Computed values

PBEsol run on KSrSb (P4/nmm) finished: calculated band gap = 1.2 eV
PBEsol run on SnGa2Co3Ge (C2/c, #15), spin-polarized, FM finished: calculated band gap = 0.0 eV
HISS run on WNb11 (Immm, #71) finished: calculated band gap = 0.0 eV
HSE06 run on ordered PbSe0.8Te0.2 (P3m1, #156) finished: calculated band gap = 1.2 eV
HSE06 run on GaAs (Cmcm, #63), in the InAs lattice finished: calculated band gap = 0.0 eV; vs lab value: unstrained GaAs (F-43m): band gap 1.42 eV (296 K, photoluminescence peak)
HSEsol run on AlPt3 (Pm-3m, #221), -2% (111) biaxial strain finished: calculated band gap = 0.0 eV
PBEsol+DMFT run on Mo6ZrP4 (P-6m2, #187), in the ZrFe6P4 lattice finished: calculated band gap = 0.0 eV
HSE06 run on Zn4P (Pm-3m, #221) finished: calculated band gap = 0.0 eV
HISS run on GdNi4Ga2Al (R-3m) finished: calculated band gap = 0.0 eV
PBEsol run on FeCo5Zn2 (I4/mmm) finished: calculated band gap = 0.0 eV
HSE06 run on HgSr2PAs (Cmc2_1, #36) finished: calculated band gap = 0.9 eV
WC run on Ta2Co6B (Fm-3m), no spin finished: calculated band gap = 0.0 eV
HSE06 run on HgZn3MnZr (R3m, #160), ε_[0001] = +1.6%, uniaxial finished: calculated band gap = 0.0 eV
LDA run on Os2Sc (Fd-3m, #227) finished: calculated band gap = 0.0 eV; vs lab value: Os2Sc (P63/mmc): band gap 0 eV (a metal, no gap)
HSE06 run on Mo6NiGa (Pm-3) finished: calculated band gap = 0.0 eV
PBEsol run on Ta2MgS4 (Imm2, #44), under an applied pressure of 12 GPa (remark: doubtful: the gap is so narrow that the bands may be crossed or inverted) finished: calculated band gap = 0.1 eV
MS1 run on ordered Sn0.25Ge0.125Si0.625 (Ima2, #46) finished: calculated band gap = 0.5 eV
LDA run on RhCu7 (P-6m2) finished: calculated band gap = 0.0 eV
r2SCAN run on AuCs4H3 (Fmmm, #69), chemically ordered, Fmmm finished: calculated band gap = 2.0 eV
r2SCAN+rVV10 run on ordered Nb0.3Ta0.7 (C2/m, #12) finished: calculated band gap = 0.0 eV
LDA run on Pb2Hf2C (R-3m, #166) finished: calculated band gap = 0.0 eV
HSE06 run on Ca2In (Cmcm), at 1.5 GPa finished: calculated band gap = 0.0 eV
HSE06 run on Ti3C2Si (P6_3/mmc, #194), applied [11-20]–[0001] shear of +2.25% finished: calculated band gap = 0.0 eV; vs lab value: unstrained Ti3C2Si (P63/mmc): band gap 0 eV (a metal, no gap)
HSE06 run on SnCdGeO5 (C2/c, #15) finished: calculated band gap = 3.4 eV